Computed values

AgPt (No. 164) was studied in HSE06 hybrid DFT, where its computed energy gap equals 0.00 eV.
Within WC, KYTe4 (P4/nbm) (remark: doubtful: it includes the strain energy of another functional's geometry) is found to have a ΔH_f of -0.93 eV/atom.
A substitutional Bi impurity at the As site (Bi_{As}) in Sc4Sb2AsTe (No. 10) (substitution level 1/4) was studied in r2SCAN meta-GGA, where its energy of substitution equals 1.39 eV.
Within HSE06 hybrid DFT, a substitutional Ru impurity at the Ga site (Ru_{Ga}) in delafossite GaCuO2 (No. 166) (doped with 25% ruthenium) is found to have a computed largest E_g near the Fermi energy of 1.683 eV, a computed gap between the highest occupied and lowest unoccupied levels of 1.683 eV, a total magnetization of the cell of 1 μB and a maximum local spin moment of 0.881 μB. When undoped GaCuO2 (R-3m) is measured, the band gap is 2.55 eV (powder, optical absorption).
A neutral Cu vacancy (V_{Cu}) (6-fold site) in SnCu5 (No. 216) (24-atom host supercell) was studied in r2SCAN meta-GGA, where its average outward displacement of the defect's nearest neighbors equals -0.109 Å and its largest displacement of a host atom equals 0.172 Å.
PdLa2As(001) surface (No. 63) (slab thickness = 8.7 Å) was studied in GGA-PBEsol, where its work function Φ equals 3.04 eV.
Within HSE12s+SOC, a two-dimensional (2D) nanosheet of AgNbTaS4 (remark: doubtful) is found to have a work function Φ of 6.07 eV.
A substitutional Sb impurity at the Sn site (Sb_{Sn}) in antiperovskite SnCa3O (No. 221) (substitution level 1/8) was studied in r2SCAN meta-GGA, where its a equals 4.813 Å, its average distance from the impurity site to the 12 nearest atoms equals 3.431 Å and its lattice volume change on a per-atom basis equals -0.323 %.
V2Mg3O8(0001) surface (No. 166) (slab thickness = 4.6 Å) was studied in HSEsol (remark: doubtful: it includes the strain energy of another functional's geometry), where its surface energy γ equals 2.14 J m⁻².
A substitutional Br impurity at the S site (Br_{S}) (site 2 of 8) in Sn2VMoS8 (No. 156) (substitution level 1/32) was studied in rVV10, where its density of states within about 0.4 eV of the Fermi energy equals 0.281 states/eV per atom, its total magnetization of the cell equals 3.737 μB and its maximum local spin moment equals 0.967 μB.
A substitutional Cd impurity at the Mg site (Cd_{Mg}) in Ir4Sc2Mg2B (No. 139) (substitution level 1/8) was studied in GGA-PBEsol, where its density of states within about 0.4 eV of the Fermi energy equals 0.299 states/eV per atom.
PdGeS (No. 29) was studied in HSE12s, where its computed largest E_g near the Fermi energy equals 0.438 eV and its computed gap between the highest occupied and lowest unoccupied levels equals 0.438 eV.
The (010) surface of Y4CuIn (P21/m) (13.9 Å film) was studied in HSE06 hybrid DFT, where its computed energy gap equals 0.00 eV.
Within GGA-PBEsol, a film with its surfaces parallel to the (10-10) planes of Zr2ScN3 (film thickness ~11 Å, {211}-oriented with respect to the parent cubic axes) is found to have a work function Φ of 3.99 eV.
Within GGA-PBEsol, a neutral S-on-P antisite in CsVP2S7 (C2) (33-atom cell) is found to have a total magnetization of the cell of 5 μB and a maximum local spin moment of 1.512 μB.
Within r2SCAN meta-GGA, a substitutional Pd impurity at the Cr site (Pd_{Cr}) in AlCr2C MAX phase (substitution level 1/16) (remark: doubtful: the cells may be in different spin or electronic states, so their differences needn't come from the stated change) is found to have an energy of substitution of -0.47 eV.
A substitutional Pb impurity at the In site (Pb_{In}) (site 2 of 4) in AlGaIn4Sb6 (No. 25) (substitution level 1/8) was studied in vdW-DF2 (remark: doubtful: it includes the strain energy of another functional's geometry), where its energy of substitution equals 0.12 eV.
ZnBeS2 (No. 8) was studied in r2SCAN meta-GGA, where its modulus of rigidity (Hill average) equals 47.38 GPa, its Young's modulus E in the Hill approximation equals 120.5 GPa, its Poisson's ratio (Voigt–Reuss–Hill average) equals 0.272, its polycrystalline longitudinal elastic wave velocity v_l equals 6.676 km s⁻¹, its transverse acoustic velocity v_T in polycrystalline form equals 3.738 km s⁻¹ and its elastic-constant Debye temperature T_D equals 482.1 K.
Within rVV10, a two-dimensional (2D) nanosheet of alpha-ZrI2 (number of layers: 4) is found to have a cleavage energy E_cl of 0.34 J m⁻².
A neutral As vacancy in Cs2AsTe3 (P21/c) (24-atom cell) was studied in GW (G0W0 from r2SCAN) (remark: doubtful), where its computed largest E_g near the Fermi energy equals 1.095 eV.
Within AM05, Sr substituting for Lu in LuIr3B2 (P6/mmm) (1 in 6) is found to have a density of states within about 0.4 eV of the Fermi energy of 0.337 states/eV per atom.
A two-dimensional (2D) nanosheet of Ta2Se (No. 129) (layer number N = 1) was studied in rMS-RPBEl, where its work function Φ equals 3.51 eV.
Hg4SeTe2S (No. 1) was studied in Stillinger-Weber (force field), where its V/N equals 29.9 A^3/atom.
Within DFT-LDA, AlAgCoTi (No. 99) is found to have a density of states within about 0.4 eV of the Fermi energy of 0.879 states/eV per atom.
The (101) surface of Mn3B2 (P4/mbm) (6.4 Å film) was studied in GGA-PBEsol, where its net spin moment equals 0.81 μB/atom.
Within r2SCAN meta-GGA, AlSc2Ca2Se6 (No. 12) is found to have a ΔH_f of -1.82 eV/atom.
HgPd(110) surface (No. 198) (slab thickness = 11.0 Å) was studied in r2SCAN+SOC (remark: doubtful: it includes the strain energy of another functional's geometry), where its surface energy γ equals 0.87 J m⁻².
Li2KF3(100) surface (No. 139) (slab thickness = 9.4 Å) was studied in r2SCAN meta-GGA, where its surface energy γ equals 0.50 J m⁻².
Within r2SCAN+rVV10, a substitutional Ge impurity at the Ga site (Ge_{Ga}) in GaCrF4 (No. 15) (substitution level 1/6) is found to have a total magnetization of the cell of 19 μB and a maximum local spin moment of 2.722 μB.
Within DFT-LDA, Sc3AsTe3(010) surface (No. 11) (slab thickness = 9.9 Å) is found to have an electron affinity of 5.08 eV.
A neutral As vacancy (V_{As}) (site 2 of 2) in Al2AsSb (No. 156) (32-atom host supercell) was studied in GGA-PBEsol (remark: doubtful), where its total magnetization of the cell equals 0.332 μB and its maximum local spin moment equals 0.029 μB.
Within r2SCAN+rVV10, a substitutional Pt impurity at the Ni site (Pt_{Ni}) in Cu2NiMo (No. 99) (substitution level 1/8) is found to have a density of states within about 0.4 eV of the Fermi energy of 0.634 states/eV per atom.